crystal & symmetry & system & method & remark & result & measured \\
\hline
ordered SnSe1.5S0.5 & - & Ga substitutional on Sn (Ga_Sn) (next to 6 Se) in a sheet, 1/12 substitution & DFT-PBE & - & work function Φ 6.1 eV & - \\
ScGaAl2N4 & P3m1, #156 & Zn substitutional on Al (Zn_Al) (site 1 of 2), 1/8 substitution & DFT-PBEsol & - & ΔE_sub 4.1 eV & - \\
InGaAl2Sb4 & Cm, #8 & - & MACE-MPA-0 (machine-learned potential) & without LO-TO splitting & ω_max(Γ) 285 cm⁻¹ & - \\
NaLaOSe & R3m, #160 & (11-20) facet, 16.0 Å slab & DFT-PBE & - & electron affinity χ 2.3 eV & - \\
PbCdTe2 & R-3m, #166 & (11-20) facet, 8.8 Å slab & DFT-PBEsol & - & computed direct band gap 0.989 eV & - \\
beta-antimony(III,V) oxide & C2/c, #15 & - & DFT-PBEsol & - & cell volume per atom 13 Å^3/atom & volume = 12.66 Å³/atom (diffraction) \\
Ba2Sr2Zr2SnPbO12 & P-4m2, #115 & - & DFT-PBEsol & doubtful & direction-averaged hole mass mh (harmonic mean) 1.162 m_0 & - \\
CrNbO4 (chromium orthoniobate) & I-4m2, #119 & (100) facet, 5.8 Å slab & MACE-MPA-0 (machine-learned potential) & - & surface energy per unit area 1.0 J m-2 & - \\
NbMoS2Se2 & P3m1, #156 & W substitutional on Mo (W_Mo), 1/4 substitution & r2SCAN+D3(BJ) & - & length of lattice vector a 3.313 angstrom; unit cell dimension c 12.54 angstrom; average distance from the dopant site to its 6 nearest neighbors 2.478 angstrom; lattice volume change on a per-atom basis -0.007 % & - \\
wurtzite LiBr & P63mc & Cu substituting for Li, 1 in 18 & DFT (LDA) & doubtful: it includes the strain energy of another functional's geometry & ΔE_sub 2.9 eV & - \\
ordered Mg0.75Cd0.25F2 & P2/m, #10 & - & DFT-r2SCAN & - & cell volume per atom 12 Å^3/atom & - \\
TaNb3S4Se4 & P3m1 & neutral Nb vacancy (site 1 of 3), 36-atom cell & r2SCAN+D3(BJ)-ATM & doubtful & DOS within ~0.4 eV of EF 0.551 states/eV per atom & - \\